Compound	Space group	measured	Functional	Result
Rb2LiAlF6	Fm-3m	-	r²SCAN	V/N 13.2 Å3/atom
InPb$_{3}$	Pm$\bar{3}$m, No. 221	-	PBEsol	ω$_{log}$ (with SOC) 4.3 meV; London magnetic penetration depth of the defect-free crystal with spin-orbit coupling (SOC) 47 nm; clean-limit coherence length with SOC 42 nm; relative spread of the superconducting gap Δ$_{k}$ across the Fermi surface with spin–orbit coupling (SOC) 14 %; λ⟨ω²⟩ with SOC 59 meV²
CsK3HgS2	P3m1	-	r²SCAN	V/N 40.4 Å3/atom
2H-LiNbSe$_{2}$	-	-	r²SCAN	shear modulus μ 47.7 GPa; Young's modulus E 116 GPa
LiRa5Au	P-6m2	-	r²SCAN	calculated density 5.60 g/cm3; E$_{coh}$ 1.97 eV per atom
LuGaAl$_{2}$	P4/mmm, No. 123	-	r²SCAN	calculated density 6.95 g/cm3; E$_{compound}$ − E$_{competing}$ phases 5 meV/atom; E$_{coh}$ 4.05 eV per atom; density of states at the Fermi level 0.32 per eV per atom
Rb$_{2}$YInCl$_{6}$	P2$_{1}$/c, No. 14	-	HSE06+D3	magnetic moment per atom 0.00 μB per atom
Sr$_{3}$ZnSb$_{2}$O$_{9}$	P$\bar{3}$m1, No. 164	-	r²SCAN	magnetic moment per atom 0.00 μB per atom
SrAlSiH	P3m1	-	r²SCAN	V/N 19.1 Å3/atom
Cd$_{2}$ZnTe$_{3}$	Imm2, No. 44	-	r2SCAN+rVV10 with independent particles and r2SCAN+rVV10's gap, where absorption reaches 1 per μm	optical absorption edge taken at α = 1 μm⁻¹ 1.40 eV
BaCdSbF	P4/nmm, No. 129	-	HSE06	theoretical minimum direct band gap 0.87 eV
antiperovskite Sc$_{3}$PbB	-	volume = 19.75 Å³/atom (diffraction)	r²SCAN	V/N 20.4 Å3/atom